Simulation summary

We ran PBE on HfNbC2 in P4/mmm, tetragonal (biaxially strained by +1.6% in the (100) plane) and found that its c-axis lattice parameter is 4.626 Å, its density ρ is 10.11 g/cm3, its average distance from each atom to its closest neighbor is 2.291 Å, its shortest center-to-vertex distance in the C coordination polyhedron is 2.291 Å, its maximum first-shell bond length around carbon is 2.313 Å and its strain perpendicular to the (100) plane is -0.818 %. We ran PBEsol on TiOF in R-3m, rhombohedral (remark: doubtful) and found that its c-axis lattice parameter is 17.31 Å. Experiment gives unstrained PbSnS2 (teallite, Pnma) a density of 6.567 g/cm³ (calculated from X-ray cell). When PbSnS2 in R-3m, rhombohedral (biaxially strained by +0.5% in the (11-20) plane) is calculated with PBEsol, the c-axis lattice parameter is 20.28 Å, the density ρ is 6.521 g/cm3, the average distance from each atom to its closest neighbor is 2.896 Å, the shortest center-to-vertex distance in the S coordination polyhedron is 2.879 Å, the maximum first-shell bond length around sulfur is 2.960 Å and the strain perpendicular to the (11-20) plane is -0.376 %. When unstrained PbTiO3 (P4mm) is measured, a = 3.904, c = 4.157 Å (295 K, experimental ambient value quoted from Joseph et al.). We ran PBEsol on tetragonal PbTiO3 in P4mm, tetragonal (biaxially strained by +3.6% in the (100) plane) (remark: doubtful) and found that its c-axis lattice parameter is 4.337 Å. We ran r²SCAN on TiHfCN in P4/mmm, tetragonal (biaxially strained by -0.8% in the (100) plane) and found that its c-axis lattice parameter is 4.358 Å, its density ρ is 9.581 g/cm3, its average distance from each atom to its closest neighbor is 2.179 Å, its shortest center-to-vertex distance in the Hf coordination polyhedron is 2.179 Å, its maximum first-shell bond length around hafnium is 2.240 Å and its strain perpendicular to the (100) plane is 0.430 %. When NaPdPSe4 in I4/mcm (-1% biaxial strain in the (100) plane) is calculated with PBEsol, the c-axis lattice parameter is 12.86 Å, the density ρ is 4.422 g/cm3, the average distance from each atom to its closest neighbor is 2.383 Å, the shortest center-to-vertex distance in the Pd coordination polyhedron is 2.437 Å, the maximum first-shell bond length around palladium is 2.437 Å and the strain perpendicular to the (100) plane is 0.984 %. When NaLiTa2O6 in R3 (-1% biaxial strain in the (10-10) plane) is calculated with PBE, the c-axis lattice parameter is 13.76 Å, the density ρ is 7.033 g/cm3, the average distance from each atom to its closest neighbor is 1.994 Å, the shortest center-to-vertex distance in the Li coordination polyhedron is 2.190 Å, the maximum first-shell bond length around lithium is 2.266 Å and the strain perpendicular to the (10-10) plane is 0.543 %. When unstrained AlH3 (hexagonal, R-3c) is measured, c = 11.81 Å. When unstrained AlH3 (α, R-3c) is measured, the density is 1.477 g/cm³. We ran PBE on AlH3 in R-3c (+1% uniaxial strain along [0001]) and found that its c-axis lattice parameter is 11.95 Å, its density ρ is 1.450 g/cm3, its average distance from each atom to its closest neighbor is 1.725 Å, its shortest center-to-vertex distance in the Al coordination polyhedron is 1.725 Å, its maximum first-shell bond length around aluminum is 1.725 Å and its average Poisson strain is -0.262 %. We ran PBE on ordered Mg0.5Cd0.5Se in R3m, rhombohedral (biaxially strained by +1% in the (10-10) plane) and found that its c-axis lattice parameter is 21.28 Å, its density ρ is 4.279 g/cm3, its average distance from each atom to its closest neighbor is 2.628 Å, its shortest center-to-vertex distance in the Se coordination polyhedron is 2.612 Å, its maximum first-shell bond length around selenium is 2.691 Å and its strain perpendicular to the (10-10) plane is -0.986 %. We ran PBEsol on FePtNi6 in P4/mmm, tetragonal (+1% axial strain in the [100] direction) and found that its c-axis lattice parameter is 7.037 Å, its density ρ is 11.22 g/cm3, its average distance from each atom to its closest neighbor is 2.460 Å, its shortest center-to-vertex distance in the Pt coordination polyhedron is 2.519 Å, its maximum first-shell bond length around platinum is 2.564 Å and its average Poisson strain is -0.364 %. We ran r²SCAN on SrCaRu2O6 in I-42m, tetragonal (-1% axial strain in the [100] direction) and found that its c-axis lattice parameter is 7.658 Å, its density ρ is 6.008 g/cm3, its average distance from each atom to its closest neighbor is 2.058 Å, its shortest center-to-vertex distance in the Sr coordination polyhedron is 2.498 Å, its maximum first-shell bond length around strontium is 3.035 Å and its average Poisson strain is 0.326 %. We ran PBE on Cs2Zn3N2Se in P6/mmm (remark: doubtful) and found that its c-axis lattice parameter is 7.088 Å. When InSb (P63mc) is measured, a = 4.571, c = 7.522 Å (nanostructure, X-ray diffraction). When unstrained InSb (cubic, F-43m) is measured, the density is 5.775 g/cm³ (300 K). When wurtzite InSb in P63mc, hexagonal (+1.6% axial strain in the [1-100] direction) is calculated with PBE, the c-axis lattice parameter is 7.651 Å, the density ρ is 5.404 g/cm3, the average distance from each atom to its closest neighbor is 2.864 Å, the shortest center-to-vertex distance in the Sb coordination polyhedron is 2.864 Å, the maximum first-shell bond length around antimony is 2.877 Å and the average Poisson strain is -0.416 %. When ordered Sn0.2Ge0.8 in R3m, rhombohedral (biaxially strained by +2.4% in the (010) plane) is calculated with PBE, the c-axis lattice parameter is 52.66 Å, the density ρ is 4.997 g/cm3, the average distance from each atom to its closest neighbor is 2.561 Å, the shortest center-to-vertex distance in the Ge coordination polyhedron is 2.526 Å, the maximum first-shell bond length around germanium is 2.733 Å and the strain perpendicular to the (010) plane is -1.500 %. When TaMoIn6 in P4/mmm, tetragonal (biaxially strained by +1% in the (100) plane) is calculated with PBE, the c-axis lattice parameter is 9.485 Å, the density ρ is 9.455 g/cm3, the average distance from each atom to its closest neighbor is 2.991 Å, the shortest center-to-vertex distance in the Ta coordination polyhedron is 2.990 Å, the maximum first-shell bond length around tantalum is 3.224 Å and the strain perpendicular to the (100) plane is -0.962 %. When K5AuCS in R3m is calculated with PBE (remark: doubtful), the c-axis lattice parameter is 37.85 Å.